ordered Sc$_{0.5}$In$_{0.5}$N (space group R-3m), +3% (11-20) biaxial strain, out-of-plane dimension fixed
functional: DFT-PBEsol
remark: without LO-TO splitting
top zone-centre optical mode: 537 cm⁻¹

ordered GaP$_{0.75}$As$_{0.25}$ (space group Amm2)
functional: SevenNet-l3i5 (machine-learned potential)
remark: without LO-TO splitting
top zone-centre optical mode: 340 cm⁻¹

CoMoRe$_{6}$ (space group P-6m2)
functional: MACE-MPA-0 (machine-learned potential)
remark: without LO-TO splitting
top zone-centre optical mode: 180 cm⁻¹

Sc$_{6}$Te$_{2}$Ti (space group P-62m)
functional: MACE-MPA-0 (machine-learned potential)
remark: without LO-TO splitting
top zone-centre optical mode: 185 cm⁻¹

AuCsSe (space group Cmcm), +0.75% (001) biaxial strain
functional: DFT-r2SCAN
remark: without LO-TO splitting
top zone-centre optical mode: 229 cm⁻¹

Mn3PtF8 (space group P-42m)
functional: PET-OMat-S (machine-learned potential)
remark: without LO-TO splitting
top zone-centre optical mode: 402 cm⁻¹

alpha-gallium, +3.6% (100) biaxial strain
functional: SevenNet-l3i5 (machine-learned potential)
remark: without LO-TO splitting
top zone-centre optical mode: 170 cm⁻¹
lab value: unstrained Ga (Cmce): highest zone-centre phonon 246 cm⁻¹ (Raman scattering)

As$_{4}$NaScZn$_{4}$ (space group P2/m)
functional: DFT-r2SCAN
remark: without LO-TO splitting
top zone-centre optical mode: 231 cm⁻¹